Simulation summary

At the revPBE level, C14 Laves phase NbFe₂ (space group P6₃/mmc) shows an enthalpy of formation of -0.1 eV atom⁻¹. As measured, it has a formation enthalpy of -40.8 kJ/mol, or -0.141 eV/atom (C14 Laves (MgZn2 type), drop solution calorimetry).